DFT results

We ran r2SCAN on SiNCl (Pca21) and found that its volume is 18.1 Å³ per atom.
We ran AFQMC on cohesion (with the RPA's size correction) on Ca2BeN2 (I4/mmm) and found that its cohesive energy by AFQMC is 4.44 eV per atom and its share of the cohesive energy that comes from correlation is 40 %.
When monoclinic titanium vanadium oxide TiVO4 (P2/c) is calculated with r²SCAN+U, the volume is 10.0 Å³ per atom.
When monoclinic cobalt nickel silicide CoNi3Si4 (P2_1/m) is calculated with r2SCAN, the shear modulus is 90 GPa and the Young's modulus is 233 GPa.
When the (20-1) face of monoclinic Th2OsSn intermetallic (P2_1/m) is calculated with r²SCAN+rVV10, the surface energy is 1.24 J/m².
We ran QSGW on cubic magnesium germanide and found that its calculated band gap is 0.80 eV. Measurements on Mg2Ge (Fm-3m) find a band gap of 0.57 eV.
We ran r2SCAN on C15 ZrCo2 (Fd-3m) and found that its formation energy is -0.21 eV per atom. In the lab, it shows a formation enthalpy of -107 kJ/mol (298 K, direct synthesis calorimetry).
We ran HSE06 on Ag2CdGeSe4 (Pc) and found that its calculated band gap is 1.27 eV.
When the (100) face of tetragonal strontium ruthenium niobium oxide Sr2RuNbO6 (I4/m) is calculated with r2SCAN, the surface energy is 1.39 J/m².
When the (110) face of tetragonal ordered Mg0.25Cd0.25Zn0.5Te (I-42m) is calculated with r2SCAN, the surface energy is 0.31 J/m².
When the (100) surface of SrPdIn3 (I4mm) is calculated with r2SCAN, the work function is 3.81 eV.
We ran r²SCANh on monoclinic potassium iron oxide K3FeO3 (C2/m) and found that its volume is 17.7 Å³ per atom. Measurements on it find a volume of 18.04 Å³/atom (diffraction).
We ran HSE06 on tetragonal lithium copper telluride LiCuTe (P4/nmm) and found that its calculated least direct gap is 2.35 eV.
We ran r²SCAN+rVV10 on the (10-1) surface of Sb6O13 (Cm) (remark: may be polar) and found that its surface energy is 1.14 J/m².
We ran r2SCAN on cubic pyrochlore scandium pyrogermanate and found that its density is 5.19 g/cm³, its energy above competing phases is -10 meV/atom and its cohesive energy is 5.99 eV/atom.
When spinel manganese thiochromite (Fd-3m) is calculated with r2SCAN, the calculated least direct gap is 1.48 eV.